Calculated properties

With r2SCAN+rVV10, we obtain for a (10-1)-oriented surface of monoclinic B4 F4 H16 P4 (P2_1/m) (remark: perhaps lowered by a distortion) a surface formation energy of 0.16 J/m^2.
Calculations on cubic Co2 O4 Zn1 (Fd-3m) with r2SCAN meta-GGA yield a D_calc of 6.27 g cm⁻³, an E_hull (compound itself excluded from the hull) of -58 meV per atom and a cohesive energy Ec of 4.68 eV atom⁻¹.
Calculations on rhombohedral C2 Cd1 Mg1 N4 (R-3m) (wavelength: 248, thickness: 2000, diameter: 50, bias: 3, gap: HSE06, bands: semilocal) with AMSET (on r2SCAN's bands) yield an electron mobility in the photodiode of 14.3 cm²/Vs and a mobility μp of holes in the photodiode material of 5.5 cm²/Vs.
Calculations on monoclinic Cu1 Nb3 O8 (P2_1/c) with HSE06 hybrid DFT yield a mean atomic volume of 11.8 Å^3/atom. As measured, Cu1 Nb3 O8 (P21/c) has a volume of 11.67 Å³/atom (diffraction).